DFT results

Within r2SCAN+rVV10, CuC (copper carbide) [P6/mmm, hexagonal] is found to have a V/N of 11.7 Å^3/atom.
manganese molybdate (MnMoO4) [I41md, tetragonal] was studied in r2SCAN+U, where its V/N equals 10.8 Å^3/atom. Measurements on MnMoO4 (C2/m) find a volume of 14.23 Å³/atom (diffraction).
SnNiSb2S6 [Pmn21, orthorhombic] was studied in r2SCAN+rVV10, where its V/N equals 21.6 Å^3/atom.
Within r2SCAN+rVV10, CuNiFeS4 (copper nickel iron sulfide) [C2/m, monoclinic] is found to have a V/N of 17.2 Å^3/atom.